Calculated properties

When C2H4N2O2 [P2_1/c] (under an applied pressure of 3 GPa) is calculated with HSE06+D3, the a-axis length is 3.274 Å, the lattice constant b is 5.934 Å, the lattice parameter c is 8.578 Å, the crystal density is 1.859 g cm⁻³, the mean nearest-neighbour distance is 1.101 Å and the shortest H–neighbor distance in the first coordination shell is 1.041 Å. Experimentally, C2H4N2O2 (P21/c) has a = 3.493, b = 6.195, c = 8.952 Å (single crystal, 100 K, single-crystal X-ray diffraction, on the paper's own axes).
We ran DFT-LDA on YbZn [Pm-3m] (lattice parameters set to YbPt values) (remark: doubtful: the average over energy may be far from the value at the Fermi level itself, and can even change the other way) and found that its D(E) averaged from about 0.2 eV below to about 0.2 eV above EF is 1.129 states/eV per atom.